DFT results

With PET-OMAD-S (machine-learned potential), we obtain for SiGe (space group Pmma, orthorhombic) (biaxially strained by -1% in the (100) plane) (remark: without LO-TO splitting) a top optical phonon of 483 cm⁻¹. Experiment gives Si0.5Ge0.5 (diamond-type random alloy, Fd-3m) a highest zone-centre phonon of 490 cm⁻¹ (film, 300 K, Raman scattering).